Calculated properties

[DFT (r2SCAN)] PuCe3N6 (P-1, #2): energy above hull = 37 meV/atom, cohesive energy = 5.79 eV/atom, density = 7.79 g/cm³, formation energy with spin-orbit coupling = -1.455 eV/atom
[r²SCAN+rVV10] AuRbH (Cmmm, #65): gap slope with pressure = -98.2 meV/GPa, computed gap slope with log volume = 1.84 eV, computed least direct gap slope with log volume = 0.61 eV, hydrostatic bulk modulus = 18.7 GPa
[DFT (r2SCAN)] PtRhNbTa (Pmmm, #47): states at Fermi level with spin-orbit coupling = 0.64 per eV per atom, cohesive energy with spin-orbit coupling = 6.69 eV/atom
[r²SCAN+rVV10] Sn2S3 (ditin trisulfide) (P2_1/m, #11): bulk over shear modulus = 1.96, longitudinal sound speed = 3.47 km/s, transverse sound speed = 1.91 km/s, mean sound speed = 2.13 km/s, Debye temperature = 219 K, minimum lattice thermal conductivity = 0.48 W/(m K)
[DFT (r2SCAN)] RhLi6KO6 (R-3m, #166): electrons per atom (filled shells, K 3p) = 5.9, band centre from the Fermi level (filled shells, K 3p) = -13.62 eV, electrons per atom (filled shells, Rh 4d) = 6.7, band centre from the Fermi level (filled shells, Rh 4d) = -4.28 eV, electrons per atom (filled shells, O 2p) = 5.2, band centre from the Fermi level (filled shells, O 2p) = -2.72 eV
[r²SCAN shifted to the HSE06 gap] Ba4Pb2Zn4B14O31 (P1): onset of direct absorption at 1 per μm = 5.10 eV, computed onset above band gap = 0.17 eV, onset of direct absorption at 10 per μm = 5.25 eV, direct absorption at 589 nm = 0.00 per μm, efficiency of an ideal solar cell 0.5 μm thick by direct absorption = 0.0 %
[DFT (r2SCAN)] SnTi2Y (Cmcm, #63): elastic constant (C11) = 125 GPa, elastic constant (C12) = 57.1 GPa, elastic constant (C13) = 72.7 GPa, elastic constant (C22) = 161 GPa, elastic constant (C23) = 57.1 GPa, elastic constant (C33) = 124 GPa
[r²SCAN+rVV10] AuAgSb4 (P2/m, #10): electrons per atom (filled shells, Ag 4d) = 9.8, band centre from the Fermi level (filled shells, Ag 4d) = -5.03 eV, electrons per atom (filled shells, Au 5d) = 9.6, band centre from the Fermi level (filled shells, Au 5d) = -4.85 eV, electrons per atom (filled shells, Sb 5s) = 1.8, band centre from the Fermi level (filled shells, Sb 5s) = -9.18 eV
[DFT (r2SCAN)] Ba2AgBi (Fm-3m): r2SCAN gap without the coupling = 0.29 eV
[DFT (r2SCAN)] Cu5ZnGe (Cmmm): electrons per atom (filled shells, Cu 3d) = 9.8, band centre from the Fermi level (filled shells, Cu 3d) = -3.30 eV, electrons per atom (filled shells, Zn 3d) = 10, band centre from the Fermi level (filled shells, Zn 3d) = -7.64 eV, electrons per atom (filled shells, Ge 4s) = 1.6, band centre from the Fermi level (filled shells, Ge 4s) = -9.04 eV
[DFT (r2SCAN)] Ga4ZnIr3Ca2 (P-4m2, #115): field gradient Vzz (Ca) = 2.09 ×10²¹ V/m², field gradient's asymmetry (Ca) = 0.25, quadrupole coupling size (Ca) = 2.06 MHz, highest NQR line (Ca) = 0.439 MHz, field gradient Vzz (Zn) = 4.89 ×10²¹ V/m², field gradient's asymmetry (Zn) = 0.00
[DFT (r2SCAN)] Mn4YSe8 (R-3m, #166): states at the Fermi level per eV per atom of its element (Y 4d) = 0.14, states at the Fermi level per eV per atom of its element (Mn 3d) = 0.31, states at the Fermi level per eV per atom of its element (Se 4p) = 0.38
[DFT (r2SCAN)] Bi2NiFeHf2 (I-42d, #122): volume = 19.6 Å³/atom
[DFT (r2SCAN)] SrCdSe2O6 (P2_1/c, #14): volume = 16.4 Å³/atom; vs experiment: volume 16.25 Å³/atom (273 K, diffraction)
[DFT (r2SCAN)] LaCuGeN (P4/nmm): field gradient Vzz (N) = 2.32 ×10²¹ V/m², field gradient's asymmetry (N) = 0.00, quadrupole coupling size (N) = 1.14 MHz, highest NQR line (N) = 0.858 MHz
[DFT (r2SCAN)] InY3Ge2 (Pnma, #62): field gradient Vzz (In) = -8.03 ×10²¹ V/m², field gradient's asymmetry (In) = 0.29, quadrupole coupling size (In) = 150 MHz, highest NQR line (In) = 24.8 MHz
[DFT (r2SCAN)] WV2 (P-3m1, #164): density = 11.2 g/cm³
[hybrid DFT (HSE06)] ULaKS4 (Imma, #74): computed least direct gap = 2.56 eV
[r²SCAN+rVV10] Y4CaTe5 (I4/m, #87): bulk modulus = 63 GPa
[r²SCAN+rVV10] Eu2CsCl5 (I4/mcm, #140): quadrupole coupling size (Eu) = 62.1 MHz, highest NQR line (Eu) = 17.8 MHz
[r²SCAN+rVV10] C14H14CoN2O8 (P-1, #2): mean Bader charge (N) = -0.75 e, mean Bader charge (H) = 0.28 e, mean Bader charge (Co) = 1.46 e, mean Bader charge (C) = 0.36 e, mean Bader charge (O) = -1.12 e
[DFT (r2SCAN)] Ga2Pd5Ge (Pbam, #55): absorption of a small sphere in water (400 to 700 nm) = 21 μm²/μm³, absorption of a small sphere in water (700 to 1350 nm) = 6.1 μm²/μm³
[r²SCAN+rVV10] Sb2AsSe (Cm): states at the Fermi level per eV per atom of its element (Sb 5s) = 0.027, states at the Fermi level per eV per atom of its element (Sb 5p) = 0.38, states at the Fermi level per eV per atom of its element (As 4s) = 0.027, states at the Fermi level per eV per atom of its element (As 4p) = 0.13, states at the Fermi level per eV per atom of its element (Se 4p) = 0.20
[DFT (r2SCAN)] Ta2NbMo (F-43m): nearest neighbours (Ta–Mo) = 2.82 Å, nearest neighbours (Ta–Nb) = 2.82 Å, nearest neighbours (Ta–Ta) = 2.82 Å
[r²SCAN+rVV10] CeOI (P4/nmm, #129): mean Bader charge (Ce) = 2.03 e, mean Bader charge (O) = -1.33 e, mean Bader charge (I) = -0.69 e
[DFT (r2SCAN)] Fe5Ni6Ir (Immm): electrons per atom (filled shells, Fe 3d) = 6.7, band centre from the Fermi level (filled shells, Fe 3d) = -3.11 eV, electrons per atom (filled shells, Ni 3d) = 8.8, band centre from the Fermi level (filled shells, Ni 3d) = -2.33 eV, electrons per atom (filled shells, Ir 5d) = 8.2, band centre from the Fermi level (filled shells, Ir 5d) = -3.46 eV
[DFT (r2SCAN)] Al5Mg7Ca (Imm2, #44): interband ε2 (0.5 eV) = 154, interband ε2 (0.75 eV) = 98, interband ε2 (1 eV) = 71, interband ε2 (1.25 eV) = 51, interband ε2 (1.5 eV) = 35, interband ε2 (2 eV) = 21
[DFT (r2SCAN)] Ta2EuK2O7 (I4/mmm, #139): sizes of spin moments (with spin-orbit coupling, Eu) = 6.67 μB
[DFT (r2SCAN)] Sc5Cu4Ag (P4/mmm): mean Bader basin volume (Sc) = 11.7 Å³, mean Bader basin volume (Cu) = 22.6 Å³, mean Bader basin volume (Ag) = 26.4 Å³
[DFT (r2SCAN)] Al3Rh2Mn (P4/mmm, #123): plasma frequency = 4.36 eV, rms Fermi velocity = 6.36 ×10⁵ m/s, resistivity times mean free path = 17.4 ×10⁻¹⁶ Ω m², lowest plasma frequency = 4.12 eV, highest plasma frequency = 4.81 eV, resistivity times mean free path along best axis = 15.7 ×10⁻¹⁶ Ω m²
[r²SCAN+rVV10] PuCeH2Cl4 (P-6m2, #187): electrons per atom (filled shells, H 1s) = 1.1, band centre from the valence band top (filled shells, H 1s) = -3.64 eV, electrons per atom (filled shells, Cl 3p) = 5.3, band centre from the valence band top (filled shells, Cl 3p) = -4.44 eV
[DFT (r2SCAN)] Rh2La3Ca (C2/m, #12): energy of formation = -0.55 eV/atom